First-principles data

Within LDA, a (100)-oriented surface of monoclinic Ni-Al compound Ni$_{2}$Al$_{5}$ (C2/m, no. 12) (thickness t = 8.9 Å) is found to have a WF of 3.99 eV.

A neutral Sb antisite on the Ga site (site 5 of 5) in trigonal As$_{5}$Ga$_{5}$InSb (P3m1, no. 156) (pure-element reservoirs, 36-atom supercell) was studied in r2SCAN, where its E$_{f}$ equals 2.21 eV.

orthorhombic TiMoTe$_{4}$ (titanium molybdenum telluride) (Pmn2$_{1}$, no. 31) was studied in r2SCAN+rVV10, where its computed E$_{g}$ equals 0.00 eV.

A neutral Al vacancy in cubic Ir-Al compound Ir$_{3}$Al (Pm$\bar{3}$m, no. 221) (periodic cell with 32 atoms) was studied in r2SCAN, where its average displacement of first-nearest-neighbor atoms away from the defect site equals -0.035 angstrom and its maximum host-atom displacement Δr$_{max}$ equals 0.035 angstrom.

Within mBJ, monoclinic O$_{4}$SiSn (C2, no. 5) is found to have an electron effective mass m* of 0.90 mₑ.

monoclinic CuInW$_{2}$O$_{8}$ (copper indium tungsten oxide) (C2/c, no. 15) was studied in r2SCAN, where its length of lattice vector a equals 9.591 angstrom, its unit cell dimension b equals 11.67 angstrom, its unit-cell parameter c equals 4.992 angstrom, its theoretical density equals 8.019 g/cc, its mean nearest-neighbour (NN) spacing equals 1.898 angstrom and its conventional unit cell angle β equals 91.50 deg. In experiments on it, a = 9.658, b = 11.65, c = 4.986 Å (X-ray diffraction, on the paper's own axes).

Within PBE, a (100)-oriented surface of η2-AlCu (C2/m, no. 12) (thickness t = 10.9 Å) is found to have a surface energy of 1.49 J/m².

rhombohedral Nb-Mn compound NbMn (R$\bar{3}$m, no. 166) was studied in revPBE (remark: doubtful: it includes the strain energy of another functional's geometry), where its formation energy equals 0.29 eV atom⁻¹.

The (110) surface of MnCoPdNi (Pmm2) (8.6 Å film) was studied in PBE, where its density of states N(E) averaged over approximately E$_{F}$ ± 0.2 eV equals 0.951 states/eV per atom, its spin polarization near E$_{F}$ equals -62.04 % and its maximum local spin moment equals 3.831 μB.

MoFeAl6 (C2/m) was studied in SevenNet-l3i5 (machine-learned potential) (remark: doubtful: it relaxed to a cell whose proportions differ from the given one's by over 8%), where its mean atomic volume equals 14.6 Å³ per atom.

Within r2SCAN, a substitutional Ta impurity at the Zr site (next to 3 N) in trigonal Al$_{2}$CNZr$_{4}$ (P$\bar{3}$m1, no. 164) (1/16 substitution) is found to have a density of states N(E) averaged over approximately E$_{F}$ ± 0.4 eV of 0.361 states/eV per atom.

Within PBEsol, a neutral Sb vacancy (site 3 of 6) in triclinic InGa$_{2}$Sb$_{3}$ (indium gallium antimonide) (P1, no. 1) (pure-element reservoirs, 24-atom supercell) is found to have an E$_{f}$ of 1.74 eV.

A (100)-oriented surface of monoclinic Li$_{2}$HfO$_{3}$ (lithium hafnium oxide) (C2/m, no. 12) (thickness t = 18.7 Å) was studied in LDA, where its mean nearest-neighbour (NN) spacing equals 1.966 angstrom, its film thickness (nucleus to nucleus) equals 16.71 angstrom and its shortest interatomic distance equals 1.872 angstrom.

Within PBE, a (100)-oriented surface of orthorhombic La-Ni-Ga-Al compound La$_{2}$Ni$_{2}$Ga$_{3}$Al (Cmmm, no. 65) (thickness t = 10.6 Å) is found to have a density of states N(E) averaged over approximately E$_{F}$ ± 0.2 eV of 0.960 states/eV per atom.

Within PBE+D3, CdZnSeTe (R3m) is found to have a formation energy of -0.45 eV atom⁻¹.

A (11$\bar{2}$0)-oriented surface of trigonal MgZnO$_{2}$ (magnesium zinc oxide) (P3m1, no. 156) (thickness t = 9.9 Å) was studied in HSE06@PBE, where its computed direct band gap equals 3.746 eV. Experiment gives MgZnO2 (alloy, P63mc) a band gap of 4.5 eV (film).

Hf3ZrO8 (I-42m) was studied in PBE, where its length of lattice vector a equals 5.101 angstrom and its unit-cell parameter c equals 10.47 angstrom.

A sheet of monoclinic VSnSe$_{4}$ (vanadium tin selenide) (P2/m, no. 10) (2L) was studied in PBE+D3(BJ), where its mean nearest-neighbour (NN) spacing equals 2.529 angstrom, its separation of the outermost nuclei along the surface normal equals 8.979 angstrom and its mean interlayer spacing ⟨d⟩ equals 5.823 angstrom.

Within LDA, a substitutional Ga impurity at the Sn site in rhombohedral SnSi$_{3}$ (tin silicide) (R3m, no. 160) (1/7 substitution) is found to have a substitution energy E$_{sub}$ of -0.26 eV.

The (111) surface of cubic SrF2 (Fm-3m) (16.9 Å film) was studied in HSE06@PBE, where its computed E$_{g}$ equals 8.37 eV.

tetragonal Pb$_{8}$SSe$_{3}$Te$_{4}$ (I4/mmm, no. 139) was studied in PET-MAD-S 1.6 (machine-learned potential), where its mean atomic volume equals 32.2 Å³ per atom.

orthorhombic AlHO$_{2}$ (Cmc2$_{1}$, no. 36) was studied in PBE+D3(BJ), where its length of lattice vector a equals 2.873 angstrom, its unit cell dimension b equals 11.91 angstrom, its unit-cell parameter c equals 3.719 angstrom, its theoretical density equals 3.130 g/cc, its mean nearest-neighbour (NN) spacing equals 1.446 angstrom and its mean interlayer spacing ⟨d⟩ equals 5.957 angstrom. In experiments on it, a = 2.876, b = 12.24, c = 3.709 Å (diffraction, on the paper's own axes). In experiments on AlHO2 (phase not stated), the density is 3.03 g/cm³.

rhombohedral PbHgTe$_{2}$ (lead mercury telluride) (R3m, no. 160) was studied in SCAN (remark: doubtful: it includes the strain energy of another functional's geometry), where its formation energy equals -0.15 eV atom⁻¹.

Within PBE, WReS₂Te₂ (Pm, monoclinic) is found to have a computed E$_{g}$ of 0.00 eV.